Calculated properties

formula  symmetry  case  method  remark  result  expt.
Zr2Al3Ga  Fmmm, #69  -  MACE-MPA-0 (machine-learned potential)  -  formation energy from the elements -0.47 eV atom⁻¹  -
Pd3Sn  P63/mmc, #194  -  SevenNet-0 (machine-learned potential)  -  volume per atom 16.6 Å³ per atom  Pd3Sn (Pm-3m): volume = 15.71 Å³/atom (diffraction)
Nb12InAl3  Pmmm, #47  uniaxial strain ∥ [010]: +1.5%, transverse dimensions constant  r²SCAN  doubtful: the average over energy may be far from the value at the Fermi level itself, and can even change the other way  N(E) within ~0.4 eV of EF 1.126 states/eV per atom  -
Ta2Mo5  R-3m, #166  -  GGA-PBEsol  -  formation energy from the elements -0.14 eV atom⁻¹  -
Mg3Pt3Zn2  Immm, #71  -  SevenNet-0 (machine-learned potential)  -  formation energy from the elements -0.67 eV atom⁻¹  -
Sb4TeSe3Cl4  P3m1, #156  -0.8% isotropic strain within the (0001) plane  BEEF-vdW  -  CBM effective mass 0.28 m_e  -
Ga6N3P2As  Pmm2, #25  -  r²SCAN  -  N(E) within ~0.4 eV of EF 0.057 states/eV per atom  -
CaRh2O6  P-31m, #162  -  GGA-PBEsol  doubtful  volume per atom 12.4 Å³ per atom  -
Cu3In2  C2/m  -  GGA-PBEsol  -  volume per atom 15.8 Å³ per atom  -
CaSeF  C2/m, #12  -  r²SCAN  -  directional harmonic mean hole mass ⟨1/mh*⟩⁻¹ 2.686 m_e  -
Co4ZnGa3  R-3m  -  PBEsol+DMFT  -  largest paramagnetic-state d-shell local moment at long times 0.124 μ_B; maximum short-time (τ = 0) d-shell moment 1.365 μ_B; quasiparticle mass enhancement 1/Z 1.465  -
MgZn3Te4  P-43m, #215  -  r²SCAN+SOC  -  formation energy from the elements -0.66 eV atom⁻¹  -
ZnAl2SnO6  R3  R3 order with 23% unlike pairs  rigid-ion Morse (force field)  -  volume per atom 9.7 Å³ per atom  -
CrRh4CuAl2  P4/mmm, #123  -  DFT-LDA  -  formation energy from the elements -0.53 eV atom⁻¹  -
V11Mn  Immm, #71  -  HSE  -  calculated electronic band gap 0.00 eV  -
C6H10N2O4  Ibam, #72  pressurized to 3 GPa  rVV10  -  volume per atom 7.3 Å³ per atom  C6H10N2O4 (Ibam) at ambient pressure: volume = 8.17 Å³/atom (293 K, diffraction)
pyrochlore La2Zr2O7  -  +1% isotropic strain within the (001) plane  HISS  -  CBM effective mass 0.82 m_e  -
Pb3Nb2SnO9  P-3m1  -  r²SCAN+rVV10  -  volume per atom 13.4 Å³ per atom  -
Rh3ReAs4  Pm, #6  +2% isotropic strain within the (001) plane  PET-OMAD-S (machine-learned potential)  -  ΔE vs. the undeformed cell 9.475 meV/atom; average of the two in-plane principal stresses (tension taken as positive) 4.844 GPa  -
ScNbO4  Cmmm, #65  -  GGA-PBEsol  -  calculated electronic band gap 2.13 eV  ScNbO4 (P2/c): optical gap = 4.8 eV (from a fit with excitons, not a Tauc plot, at room temperature, by diffuse reflectance, on a powder)
Ca2GaTe4  P21/m, #11  at the lattice parameters of Ba2GaTe4  r²SCAN  -  average nearest-neighbour interatomic distance 2.827 angstrom  -
TiMoCo3Pt3  P-4m2, #115  -0.75% isotropic strain within the (001) plane  GGA-PBEsol  -  lattice parameter a 3.709 angstrom; lattice constant c 7.642 angstrom; mass density 14.31 g cm⁻³; average nearest-neighbour interatomic distance 2.611 angstrom; shortest Pt–neighbor distance in the first coordination shell 2.598 angstrom; longest center-to-vertex distance in the Pt coordination polyhedron 2.728 angstrom  -
Bi2CF2  P-3m1, #164  -  r²SCAN+rVV10  -  K0 88 GPa  -
Li2O8IBr  I-4m2  -  r²SCAN  -  volume per atom 13.4 Å³ per atom  -